DFT results

Crystal, Space group, System, Method, Remark, Enthalpy of formation [eV per atom], measured
ZrSi3C2Ge2, P3m1, -, RPBE, doubtful: it includes the strain energy of another functional's geometry, 0.16, -
Pt5ZnSi, P4/mmm, -, DFT-PBEsol, doubtful: it includes the strain energy of another functional's geometry, -0.45, -
Zr3SiO8, P2/m, -, SevenNet-l3i5 (machine-learned potential), -, -3.01, -
HfTiO4, C2/m, C2/m order with 75% unlike pairs, DFT-PBEsol, doubtful: it includes the strain energy of another functional's geometry, -3.37, "HfTiO4 (orthorhombic alpha-PbO2 type, disordered, Pbcn): formation enthalpy -2034 kJ/mol (powder, 298 K, oxide-melt solution calorimetry with tabulated oxide enthalpies)"
CaCu2ZrS4, Pc, -, DFT-PBE, doubtful: it includes the strain energy of another functional's geometry, -1.11, -
TiTe2, R3m, -, rev-vdW-DF2, -, -0.61, "TiTe2 (P-3m1): formation enthalpy -50.9 kcal/mol, or -0.736 eV/atom"
HfZrO4, R-3m, -, LAK, doubtful: it includes the strain energy of another functional's geometry, -3.79, -
Ca2LaNbO6, Fm-3m, -, DFT-PBEsol, -, -2.78, -
PdIn3, I4/mmm, -, optB88-vdW, doubtful: it includes the strain energy of another functional's geometry, -0.05, -
Mg2GeSiN4, Pc, -, DFT (LDA), -, -1.21, -
MgZnTe2, P-4m2, -, DFT (LDA), -, -0.60, -
Ta2HfNbV2C4, Pm, -, DFT-PBE, -, -0.59, -
ZrSnS4, P2/m, -, DFT (LDA), -, -1.06, -
HfWS4, P-4m2, -, PET-OMat-S (machine-learned potential), -, -0.62, -
Ta2O5, Pmmn, -, DFT-PBE, -, -2.84, Ta2O5 (phase not stated): formation enthalpy -2050 kJ/mol (293 K)
HfVGe2, R-3m, -, DFT-PBEsol, doubtful: it includes the strain energy of another functional's geometry, -0.27, -
Ag2AuSn, P3m1, -, DFT (r2SCAN), -, 0.11, -
AuSe2NbO7, Cmcm, -, DFT (LDA), doubtful: it includes the strain energy of another functional's geometry, -1.41, -
4H-GaSe, -, -, PBE+D3(BJ), -, -0.56, "GaSe (phase not stated): formation enthalpy -35 kcal/mol (298 K, combustion calorimetry)"
Ag2CuSb, Pmm2, -, DFT-PBE, -, 0.09, -
RuAg, P-6m2, -, DFT (r2SCAN), doubtful: it includes the strain energy of another functional's geometry, 0.54, -
InB3N2P2, P3m1, -, DFT (LDA), doubtful: it includes the strain energy of another functional's geometry, 0.34, -
PtNi5, Cmmm, ferromagnetic order, DFT-PBEsol, doubtful: it includes the strain energy of another functional's geometry, -0.02, -
Mg5Se2Te3, I-4m2, -, DFT-PBE, doubtful: it includes the strain energy of another functional's geometry, -1.01, -